| formula | symmetry | case | theory | remark | result | experimental value |
|---|---|---|---|---|---|---|
| Sc2Fe | I4/mcm | - | PET-OMAD-S (machine-learned potential) | - | C44 9.71 GPa; VRH Poisson's ratio 0.386; isotropic aggregate VP 5.073 km/s; polycrystalline transverse sound velocity 2.187 km/s; elastic Debye temperature θD 281.6 K | - |
| BN | F-43m | - | PBEsol | without LO-TO splitting | maximum zone-center phonon frequency (no LO-TO splitting) 1049 cm⁻¹ | highest zone-centre phonon 1056 cm⁻¹ (zinc blende (cubic), Raman scattering) |
| Sc4Sb3P | Pm-3m | - | PET-OMAD-S (machine-learned potential) | - | Voigt–Reuss–Hill shear modulus 39.30 GPa; polycrystalline Young's modulus (Hill) 99.90 GPa; highest Γ-point phonon frequency of the simulation cell 249.5 cm⁻¹; enthalpy of mixing ΔH_mix from the Fm-3m end members ScSb and ScP 87.47 meV atom⁻¹; VRH Poisson's ratio 0.271; isotropic aggregate VP 4.901 km/s | - |
| C15 TaV2 | Fd-3m | at 4 GPa | r2SCAN | - | volume per atom 14.6 A^3/atom | TaV2 (Fd-3m) at ambient pressure: volume 15.29 Å³/atom (diffraction) |
| Ga3P2As | I-4m2 | - | WC | - | volume per atom 21.0 A^3/atom | - |
| Sr3PbSe4 | Pm-3m | - | PBEsol | - | linear birefringence (e-ray index minus o-ray index) 0.000 | - |
| TiAgAl2 | P4/mmm | - | PBEsol | - | ⟨ρλ⟩ (orientational average) 12.74 10⁻¹⁶ Ω m²; ρλ figure of merit for basal-plane transport 13.28 10⁻¹⁶ Ω m²; c-axis resistivity scaling figure of merit (ρ0λ) 11.78 10⁻¹⁶ Ω m²; VRH Poisson's ratio 0.313; isotropic aggregate VP 5.796 km/s; polycrystalline transverse sound velocity 3.024 km/s | - |
| Ba2ZnN2 | I4/mmm | - | PBE+D4 | - | calculated bandgap energy 0.49 eV | - |
| rock-salt YS | Fm-3m | -1.6% biaxial strain in the (001) plane | PBEsol | - | D(E) averaged from about 0.2 eV below to about 0.2 eV above EF 0.418 states/eV per atom; mean Fermi speed 9.215 10⁵ m/s; intraband plasma frequency ωp (isotropic average) 7.146 eV; ωp (basal plane) 7.203 eV; c-axis Drude plasma frequency 7.031 eV; ⟨ρλ⟩ (orientational average) 9.479 10⁻¹⁶ Ω m² | - |
| AuCu3-type ScIn3 | Pm-3m | - | PET-OMAD-S (machine-learned potential) | - | Voigt–Reuss–Hill shear modulus 26.52 GPa; polycrystalline Young's modulus (Hill) 69.76 GPa; C11 95.53 GPa; C12 46.62 GPa; C44 27.99 GPa; VRH Poisson's ratio 0.315 | - |
| alpha-diplatinum silicide | - | at 3 GPa | RPBE | without LO-TO splitting | maximum zone-center phonon frequency (no LO-TO splitting) 326 cm⁻¹ | - |
| NiCoSi2 | P4/mmm | - | PBEsol | - | heat of formation -0.46 eV/atom | - |
| α-LiBi | - | - | LDA | - | D(E) averaged from about 0.2 eV below to about 0.2 eV above EF 0.322 states/eV per atom; mean Fermi speed 13.07 10⁵ m/s | - |
| Zn2SeTe | P-4m2 | -2.4% biaxial strain in the (001) plane | PBEsol | - | Voigt–Reuss–Hill shear modulus 25.65 GPa; polycrystalline Young's modulus (Hill) 67.79 GPa; C11 107.3 GPa; C12 31.12 GPa; C13 50.37 GPa | - |
| B32 LiZn | - | - | PBEsol | - | volume per atom 13.9 A^3/atom | volume 15.14 Å³/atom (diffraction) |
| SrFI | P4/nmm | - | HSE06@PBE | - | calculated smallest valence-to-conduction band gap at the same k-point 5.479 eV | - |